- intermetallic TaW5Mo6 (No. 71): EAM (force field) shear modulus (Hill average) 129.1 GPa, Young's modulus (Hill average) 336.2 GPa, Poisson's ratio (Hill average) 0.302, longitudinal speed of sound in a polycrystal 5.604 km/s, transverse speed of sound in a polycrystal 2.987 km/s, elastic Debye temperature 394.1 K
- hafnium zirconium tin germanide (Hf2Zr4Sn2Ge) (No. 38): SevenNet-0 (machine-learned potential) shear modulus (Hill average) 20.03 GPa, Young's modulus (Hill average) 56.47 GPa, highest zone-centre vibration of the computed cell 224.8 cm⁻¹, energy of mixing from Hf6Sn2Ge and Zr6Sn2Ge in the P-62m structure -12.36 meV/atom, Poisson's ratio (Hill average) 0.410, longitudinal speed of sound in a polycrystal 3.903 km/s
- intermetallic Ni3Al3Ga (No. 166): MACE-MPA-0 (machine-learned potential) shear modulus (Hill average) 59.73 GPa, Young's modulus (Hill average) 156.8 GPa, elastic constant C11 234.9 GPa, elastic constant C12 102.4 GPa, elastic constant C13 80.65 GPa, elastic constant C33 259.9 GPa
- ordered Ga0.625Al0.375Sb (No. 8): DFT (PBEsol) shear modulus (Hill average) 30.56 GPa, Young's modulus (Hill average) 76.88 GPa, Poisson's ratio (Hill average) 0.258, Vickers hardness (empirical estimate) 4.614 GPa
- calcium scandium palladium germanide (Ca2ScPd4Ge3) (No. 115): MACE-MPA-0 (machine-learned potential) shear modulus (Hill average) 22.73 GPa, Young's modulus (Hill average) 62.15 GPa, elastic constant C11 97.75 GPa, elastic constant C12 56.04 GPa, elastic constant C13 72.37 GPa, elastic constant C33 115.8 GPa
- cesium bromide (CsBr2) (No. 12): PET-OMAD-S (machine-learned potential) shear modulus (Hill average) 3.37 GPa, Young's modulus (Hill average) 9.04 GPa, Poisson's ratio (Hill average) 0.342, longitudinal speed of sound in a polycrystal 1.956 km/s, transverse speed of sound in a polycrystal 0.959 km/s, elastic Debye temperature 90.66 K
- scandium telluride (Sc2Te3) (No. 167): SevenNet-l3i5+D3(BJ) (machine-learned potential) shear modulus (Hill average) 15.29 GPa, Young's modulus (Hill average) 41.55 GPa, elastic constant C11 67.16 GPa, elastic constant C12 34.81 GPa, elastic constant C13 41.98 GPa, elastic constant C33 70.98 GPa
- beryllium cadmium tin arsenide (BeCdSn2As4) (No. 82): PET-OMat-S+D3(BJ) (machine-learned potential) shear modulus (Hill average) 27.94 GPa, Young's modulus (Hill average) 72.46 GPa, elastic constant C11 81.39 GPa, elastic constant C12 49.00 GPa, elastic constant C13 46.39 GPa, elastic constant C33 87.89 GPa
- Ba2Sr4Te5S (No. 2): HSE06 hybrid DFT shear modulus (Hill average) 21.18 GPa, Young's modulus (Hill average) 52.69 GPa, energy of mixing from BaSr2S3 and BaSr2Te3 in the C2/c structure 25.99 meV/atom, Poisson's ratio (Hill average) 0.244, longitudinal speed of sound in a polycrystal 3.635 km/s, transverse speed of sound in a polycrystal 2.115 km/s
- ferroelectric LiNbO3 (R3c): SevenNet-0+D3(BJ) (machine-learned potential) shear modulus (Hill average) 50.46 GPa, Young's modulus (Hill average) 130.3 GPa, elastic constant C11 171.4 GPa, elastic constant C12 65.95 GPa, elastic constant C13 67.30 GPa, elastic constant C33 193.5 GPa; vs experiment: shear modulus 66.86 GPa (trigonal, single crystal, 298 K, Hill average of single-crystal constants, adiabatic, ultrasonic pulse), Young's modulus 170 GPa, C11 202 GPa (single crystal, 298 K), C12 54.7 GPa (trigonal ferroelectric, point group 3m, single crystal, 298 K, impedance spectroscopy resonance), C13 75.2 GPa (single crystal), C33 234.18 GPa (single crystal, constant field)
- CsGaO2 (C2/m): SevenNet-0 (machine-learned potential) shear modulus (Hill average) 31.33 GPa, Young's modulus (Hill average) 84.79 GPa, Poisson's ratio (Hill average) 0.353, longitudinal speed of sound in a polycrystal 4.681 km/s, transverse speed of sound in a polycrystal 2.229 km/s, elastic Debye temperature 299.7 K
- intermetallic Pd3AuCu (No. 15): SevenNet-0 (machine-learned potential) shear modulus (Hill average) 31.85 GPa, Young's modulus (Hill average) 89.74 GPa, Poisson's ratio (Hill average) 0.409, longitudinal speed of sound in a polycrystal 4.055 km/s, transverse speed of sound in a polycrystal 1.592 km/s, elastic Debye temperature 216.3 K
- intermetallic Co4Pd2Ni (No. 160): MACE-MPA-0 (machine-learned potential) shear modulus (Hill average) 81.72 GPa, Young's modulus (Hill average) 214.0 GPa, elastic constant C11 321.7 GPa, elastic constant C12 139.7 GPa, elastic constant C13 105.7 GPa, elastic constant C33 339.9 GPa
- Cd2SiGeP4 (I-4): HSE06 hybrid DFT shear modulus (Hill average) 41.78 GPa, Young's modulus (Hill average) 106.6 GPa, energy of mixing from CdSiP2 and CdGeP2 in the I-42d structure 0.037 meV/atom, Poisson's ratio (Hill average) 0.275, longitudinal speed of sound in a polycrystal 5.614 km/s, transverse speed of sound in a polycrystal 3.126 km/s
- Nb5W3 (P4/mmm): PET-OMat-S (machine-learned potential) shear modulus (Hill average) 41.81 GPa, Young's modulus (Hill average) 117.5 GPa, elastic constant C11 302.4 GPa, elastic constant C12 163.9 GPa, elastic constant C13 160.1 GPa, elastic constant C33 293.4 GPa
- intermetallic WNi2 (No. 191): MACE-MPA-0 (machine-learned potential) shear modulus (Hill average) 98.17 GPa, Young's modulus (Hill average) 262.5 GPa, elastic constant C11 411.3 GPa, elastic constant C12 209.3 GPa, elastic constant C13 151.1 GPa, elastic constant C33 578.9 GPa
- intermetallic Sc4RhPt2Zn (No. 166): PET-MAD-S 1.6 (machine-learned potential) shear modulus (Hill average) 46.45 GPa, Young's modulus (Hill average) 123.8 GPa, elastic constant C11 196.2 GPa, elastic constant C12 93.31 GPa, elastic constant C13 80.01 GPa, elastic constant C33 207.5 GPa
- intermetallic Ti5Zn2Al (No. 139): PET-MAD-S 1.6 (machine-learned potential) shear modulus (Hill average) 54.34 GPa, Young's modulus (Hill average) 139.4 GPa, elastic constant C11 160.6 GPa, elastic constant C12 71.67 GPa, elastic constant C13 88.68 GPa, elastic constant C33 140.7 GPa
- intermetallic CuAg4Au3Al (No. 8): EAM (force field) shear modulus (Hill average) 36.29 GPa, Young's modulus (Hill average) 99.82 GPa, highest zone-centre vibration of the computed cell 241.3 cm⁻¹, energy of mixing from Ag4Au4Al and Cu4Ag4Al in the Cm structure -16.99 meV/atom, Poisson's ratio (Hill average) 0.376, longitudinal speed of sound in a polycrystal 3.803 km/s
- Bi5SbS4Te5 (No. 156): PET-OMat-S+D3(BJ) (machine-learned potential) shear modulus (Hill average) 18.13 GPa, Young's modulus (Hill average) 47.02 GPa, elastic constant C11 71.68 GPa, elastic constant C12 27.83 GPa, elastic constant C13 27.48 GPa, elastic constant C33 46.32 GPa
- FePd3 (I4/mmm): PET-OMat-S (machine-learned potential) shear modulus (Hill average) 57.87 GPa, Young's modulus (Hill average) 152.3 GPa, elastic constant C11 173.1 GPa, elastic constant C12 122.7 GPa, elastic constant C13 115.8 GPa, elastic constant C33 188.9 GPa
- Ga2Si2O7 (No. 14): SevenNet-l3i5 (machine-learned potential) shear modulus (Hill average) 62.45 GPa, Young's modulus (Hill average) 157.9 GPa, Poisson's ratio (Hill average) 0.264, longitudinal speed of sound in a polycrystal 6.911 km/s, transverse speed of sound in a polycrystal 3.912 km/s, elastic Debye temperature 575.9 K
- ordered Mg0.25Cd0.5Hg0.25Se (No. 121): DFT (PBEsol) shear modulus (Hill average) 14.90 GPa, Young's modulus (Hill average) 40.70 GPa, elastic constant C11 61.22 GPa, elastic constant C12 44.52 GPa
- lanthanum scandium oxide (LaSc3O6) (No. 146): r2SCAN meta-GGA shear modulus (Hill average) 74.00 GPa, Young's modulus (Hill average) 192.3 GPa, energy of mixing from La2O3 and Sc2O3 in the R-3c structure -1.797 meV/atom, Poisson's ratio (Hill average) 0.300, longitudinal speed of sound in a polycrystal 7.340 km/s, transverse speed of sound in a polycrystal 3.926 km/s
- calcium lanthanum selenide (CaLaSe2) (No. 123): SevenNet-0 (machine-learned potential) shear modulus (Hill average) 21.48 GPa, Young's modulus (Hill average) 57.13 GPa, elastic constant C11 84.50 GPa, elastic constant C12 59.58 GPa, elastic constant C13 24.92 GPa, elastic constant C33 116.0 GPa
- Cu4MnSe4 (I-42m): PET-OMat-S (machine-learned potential) shear modulus (Hill average) 21.78 GPa, Young's modulus (Hill average) 58.46 GPa, elastic constant C11 81.47 GPa, elastic constant C12 48.47 GPa, elastic constant C13 52.24 GPa, elastic constant C33 87.67 GPa
- CoAsO4 (No. 12): rVV10 shear modulus (Hill average) 52.88 GPa, Young's modulus (Hill average) 129.9 GPa, Poisson's ratio (Hill average) 0.228
- Ag2GeTe3 (No. 36): SevenNet-0 (machine-learned potential) shear modulus (Hill average) 6.74 GPa, Young's modulus (Hill average) 19.05 GPa, highest zone-centre vibration of the computed cell 211.8 cm⁻¹, Poisson's ratio (Hill average) 0.413, longitudinal speed of sound in a polycrystal 2.811 km/s, transverse speed of sound in a polycrystal 1.083 km/s
- strontium aluminum sulfide (SrAl2S4) (No. 66): DFT (PBEsol) shear modulus (Hill average) 24.44 GPa, Young's modulus (Hill average) 61.02 GPa, Poisson's ratio (Hill average) 0.248, longitudinal speed of sound in a polycrystal 5.105 km/s, transverse speed of sound in a polycrystal 2.955 km/s, elastic Debye temperature 344.0 K
- PtPdTe2Se2 (No. 14): PET-MAD-S 1.6 (machine-learned potential) shear modulus (Hill average) 26.73 GPa, Young's modulus (Hill average) 72.97 GPa, Poisson's ratio (Hill average) 0.365, longitudinal speed of sound in a polycrystal 3.767 km/s, transverse speed of sound in a polycrystal 1.737 km/s, elastic Debye temperature 206.9 K
- ordered Cs0.5K0.25Rb0.25CaBi (No. 107): DFT (PBEsol) shear modulus (Hill average) 8.35 GPa, Young's modulus (Hill average) 21.56 GPa, highest zone-centre vibration of the computed cell 210.2 cm⁻¹, energy of mixing from CsRbCa2Bi2 and CsKCa2Bi2 in the P4mm structure 0.090 meV/atom, Poisson's ratio (Hill average) 0.291, longitudinal speed of sound in a polycrystal 2.500 km/s
- hafnium tantalum nitride (Hf4TaN4) (No. 87): MACE-MPA-0 (machine-learned potential) shear modulus (Hill average) 109.5 GPa, Young's modulus (Hill average) 285.5 GPa, elastic constant C11 370.4 GPa, elastic constant C12 199.4 GPa, elastic constant C13 147.0 GPa, elastic constant C33 456.5 GPa